DFT results

potassium cadmium trichloride (KCdCl3) (space group Pm-3m, #221); PET-OMAD-S (machine-learned potential); bulk modulus 34 GPa
In4PBiSb2 (space group Pmm2, #25); PET-OMat-S (machine-learned potential); bulk modulus 39 GPa
AgScO2 (space group P3m1, #156); PBE (remark: doubtful: the cell is unstable against strain in DFT); bulk modulus 84 GPa
ordered MgS0.2Te0.8 (space group I4/mmm, #139); PET-MAD-S 1.6 (machine-learned potential); bulk modulus 45 GPa
Mg4HfSnSi2N8 (space group P1, #1); PET-OMat-S (machine-learned potential); bulk modulus 140 GPa
HgZn4Te5 (space group I-4); Stillinger-Weber (force field); bulk modulus 51 GPa
TiWCu2 (space group P4/mmm, #123); PET-OMat-S (machine-learned potential); bulk modulus 168 GPa
bismuth nickelate (BiNiO3) (space group R3c, #161); SevenNet-l3i5 (machine-learned potential) (remark: doubtful: it relaxed to a cell whose proportions differ from the given one's by over 8%); bulk modulus 109 GPa
PbB2SiO6 (space group R-3); SevenNet-0 (machine-learned potential); bulk modulus 127 GPa
MnCo3Ni (space group R3m, #160); PET-OMat-S (machine-learned potential); bulk modulus 139 GPa
Ti2TaNbW4 (space group P2/m, #10); PET-OMat-S (machine-learned potential); bulk modulus 206 GPa
Y3TaO7 (space group Cmmm, #65); SevenNet-l3i5 (machine-learned potential); bulk modulus 157 GPa
hcp Ir (space group P63/mmc); GFN1-xTB (tight binding); bulk modulus 208 GPa [measured: Ir (fcc, Fm-3m): bulk modulus 341 GPa (300 K, neon pressure medium, to 70 GPa, XRD compression)]
ScIn2AlO6 (space group P-6m2, #187); MACE-MPA-0 (machine-learned potential); bulk modulus 159 GPa
hexagonal zinc sulfide; PET-OMAD-S (machine-learned potential); bulk modulus 75 GPa [measured: bulk modulus 76 GPa (single crystal)]
Hf3Sn3N8 (space group R-3m, #166); PET-OMat-S (machine-learned potential); bulk modulus 180 GPa
4H-silver (space group P63/mmc, #194); r2SCAN; bulk modulus 104 GPa [measured: Ag (phase not stated): bulk modulus 103.6 GPa (293 K, cubic, from single-crystal elastic constants)]
IrNi3Ge2Si2 (space group Pm, #6); MACE-MPA-0 (machine-learned potential); bulk modulus 161 GPa
GeAs2STe3 (space group R3m, #160); LDA; bulk modulus 48 GPa
GaB2Al3N6 (space group P31m, #157); PET-OMat-S (machine-learned potential); bulk modulus 225 GPa
InSc5N6 (space group P-6m2); MACE-MPA-0 (machine-learned potential); bulk modulus 157 GPa
Re2MoO9 (space group P4/mmm, #123); CHGNet 0.3.0 (machine-learned potential); bulk modulus 196 GPa
alpha-aluminum fluoride (space group R-3c, #167); PET-OMat-S+D3(BJ) (machine-learned potential); bulk modulus 39 GPa [measured: bulk modulus 53.06 GPa (powder, 295 K, diamond-anvil X-ray diffraction)]
HfTiC (space group R3m); MACE-MPA-0 (machine-learned potential); bulk modulus 143 GPa